## rhombohedral potassium metaantimonate (KSbO3) (space group R-3, #148)
DFT (r2SCAN) results
V/N: 15.4 Å^3/atom
observed: volume 15.11 Å³/atom (diffraction)

## Pa2C2BrCl (space group P4mm)
BEEF-vdW results
V/N: 22.1 Å^3/atom

## 2H-stannic sulfide (space group P-3m1, #164)
r2SCAN+rVV10 results
V/N: 23.1 Å^3/atom

## GdNi5 (space group P6/mmm)
DFT (r2SCAN) results
V/N: 13.3 Å^3/atom
observed: volume 13.76 Å³/atom (diffraction)

## hexagonal baria (BaO) (space group P63/mmc, #194)
DFT (r2SCAN) results
V/N: 20.9 Å^3/atom

## Y3CuAg2In3 (space group P-62m)
DFT (r2SCAN) results
V/N: 22.4 Å^3/atom

## orthorhombic NbFeSi (space group Pnma, #62)
DFT (r2SCAN) results
V/N: 13.9 Å^3/atom

## hexagonal GdNiAs (space group P-6m2, #187)
DFT (r2SCAN) results
V/N: 18.6 Å^3/atom

## rhombohedral GdOI (space group R-3m, #166)
r2SCAN+rVV10 results
V/N: 24.1 Å^3/atom

## tetragonal mercury indium selenide (HgIn2Se4) (space group P-42m, #111)
DFT (r2SCAN) results
V/N: 29.4 Å^3/atom
observed: HgIn2Se4 (I-4): volume 28.00 Å³/atom (diffraction)

## MnFeCo4Ge2 (space group Amm2), no spin
DFT (r2SCAN) results
V/N: 10.8 Å^3/atom

## monoclinic LiMgCl3 (space group C2/m, #12)
r2SCAN+rVV10 results
V/N: 20.9 Å^3/atom

## Ba2ErCu3 (space group P3m1)
DFT (PBEsol) results
V/N: 29.8 Å^3/atom

## YSF (space group P213)
r2SCAN+D4 results
V/N: 18.7 Å^3/atom
observed: YSF (P63/mmc): volume 19.75 Å³/atom (diffraction)

## rhombohedral zirconium nitride bromide (ZrNBr) (space group R-3m, #166)
r2SCAN+rVV10 results
V/N: 18.7 Å^3/atom
observed: ZrNBr (Pmmn): volume 21.37 Å³/atom (diffraction)

## TlBiO2 (space group P21/m)
r2SCAN+rVV10 results
V/N: 20.6 Å^3/atom

## Tl2Pb3Cl12 (space group P-3)
r2SCAN+rVV10 results
V/N: 28.4 Å^3/atom

## KLi2As (space group P63/mmc)
DFT (r2SCAN) results
V/N: 24.0 Å^3/atom

## TlS (space group Fm-3m)
DFT (PBE) results
V/N: 25.1 Å^3/atom
observed: TlS (I4/mcm): volume 25.76 Å³/atom (diffraction)

## CaY2CF4 (space group R-3m)
hybrid DFT (HSE06) results
V/N: 14.3 Å^3/atom

## rhombohedral BaCaCu3 (space group R-3m, #166)
DFT (r2SCAN) results
V/N: 25.4 Å^3/atom

## triclinic Zn2GaSe3Cl (space group P1, #1)
DFT-LDA results
V/N: 22.7 Å^3/atom

## Sc3Co2In4 (space group P-6)
DFT (r2SCAN) results
V/N: 19.1 Å^3/atom

## cubic AcTe (space group Pm-3m, #221)
DFT-LDA results
V/N: 31.3 Å^3/atom